First-principles data

crystal & symmetry & system & measured & theory & result \\
\hline
CuAlSeTe & I2$_{1}$2$_{1}$2$_{1}$, #24 & neutral Te vacancy (VTe), calculated in a cell of 32 atoms & - & HSE06 hybrid DFT & calculated widest gap near the Fermi level 1.814 eV; calculated gap between filled and empty levels 1.814 eV \\
Ca4Al6O13 & I-43m & P substituting for O (3-fold site), 1 in 26 & - & r2SCAN meta-GGA & calculated widest gap near the Fermi level 1.826 eV; calculated gap between filled and empty levels 1.826 eV \\
Fr4AuBr3 & Cmmm & neutral Au vacancy, 32-atom cell & - & DD-r²SCANH & calculated widest gap near the Fermi level 3.170 eV; calculated gap between filled and empty levels 1.715 eV; net spin moment of the cell 1 μB; largest spin moment on one atom 0.022 μB \\
Lu$_{4}$Zr$_{3}$O$_{12}$ & P$\bar{1}$, #2 & - & - & HSE06 hybrid DFT & calculated widest gap near the Fermi level 5.882 eV; calculated gap between filled and empty levels 5.882 eV \\
CdZnGeSe$_{4}$ & I$\bar{4}$, #82 & Ga-on-Zn substitution (GaZn), 1 in every 5 substituted & - & HSE06 hybrid DFT & calculated widest gap near the Fermi level 1.568 eV; calculated gap between filled and empty levels 0.000 eV \\
Lu2Si2O7 & P21/m & neutral O vacancy (site 3 of 5), 44-atom cell & undoped Lu2Si2O7 (C2/m): optical gap = 7.15 eV (10 K, exciton peak in synchrotron VUV luminescence excitation) & HSE06 hybrid DFT & calculated widest gap near the Fermi level 5.570 eV; calculated gap between filled and empty levels 5.570 eV \\
Zn$_{7}$S$_{4}$Se$_{3}$ & Cm, #8 & - & - & GGA-PBEsol & calculated widest gap near the Fermi level 1.585 eV; calculated gap between filled and empty levels 1.585 eV \\
orthorhombic perovskite barium titanate & - & - & BaTiO3 (perovskite, P4mm): band gap = 3.22 eV & r²SCAN+D3(BJ)-ATM & calculated widest gap near the Fermi level 2.653 eV; calculated gap between filled and empty levels 2.653 eV \\
CdSnO$_{2}$ & Pmm2, #25 & - & - & HSE06+D3(BJ) & calculated widest gap near the Fermi level 1.173 eV \\
Cd$_{4}$Sn$_{5}$GeO$_{16}$ & P$\bar{1}$, #2 & neutral native Ge interstitial (Ge$_{\mathrm{i}}$), calculated in a cell of 26 atoms & - & RS-DDH & calculated widest gap near the Fermi level 2.156 eV; calculated gap between filled and empty levels 2.156 eV \\
o-hafnium oxide & Pca2$_{1}$, #29 & In-on-Hf substitution (InHf), 1 in every 8 substituted & undoped HfO2 (amorphous): band gap = 5.7 eV (electron energy loss spectroscopy) & r²SCANh & calculated widest gap near the Fermi level 5.178 eV; calculated gap between filled and empty levels 0.000 eV; net spin moment of the cell 1 μB; largest spin moment on one atom 0.149 μB \\
Y$_{2}$MnSnO$_{6}$ & R3, #146 & - & - & DD-RSH-CAM & calculated widest gap near the Fermi level 4.760 eV; calculated gap between filled and empty levels 4.760 eV; largest spin moment on one atom 4.476 μB \\